I4RbTl3 (space group Cmmm); PBEsol; theoretical widest gap near the Fermi level 2.126 eV; theoretical gap between filled and empty levels 2.126 eV
GaIn5P6 (space group Cm), neutral P-site vacancy (site 3 of 6), 36 atoms/cell; HSE06; theoretical widest gap near the Fermi level 1.089 eV; theoretical gap between filled and empty levels 0.000 eV
GaMgO4Sc (space group R3m); PBE0; theoretical widest gap near the Fermi level 5.700 eV; theoretical gap between filled and empty levels 5.700 eV
lithium niobite (LiNbO2), Na-on-Li substitution, with 25% sodium; HSE06; theoretical widest gap near the Fermi level 2.656 eV; theoretical gap between filled and empty levels 2.362 eV
Ga2Te5 (space group I4/m); mBJ; theoretical widest gap near the Fermi level 1.472 eV; theoretical gap between filled and empty levels 1.472 eV [measured: Ga2Te5 (I4/m): smallest direct gap 1.36 eV (film, optical absorption corrected for scattering)]
zinc-blende HgSe, Li-on-Hg substitution, with 12.5% lithium; HSE06; theoretical widest gap near the Fermi level 0.387 eV; theoretical gap between filled and empty levels 0.000 eV [measured: undoped HgSe (F-43m): band gap 0.0 eV (zero-gap material)]
MoO3-II (space group P21/m), Mg substituting for Mo, 1 in 8; HSE06; theoretical widest gap near the Fermi level 3.455 eV; theoretical gap between filled and empty levels 3.455 eV; net spin moment of the cell 2 μB; largest spin moment on one atom 0.715 μB [measured: undoped MoO3 (Pnma): band gap 2.9 eV (crystalline)]
CdGeO6Te (space group P312), neutral interstitial Cd, 27 atoms/cell; HSE06; theoretical widest gap near the Fermi level 1.830 eV; theoretical gap between filled and empty levels 1.598 eV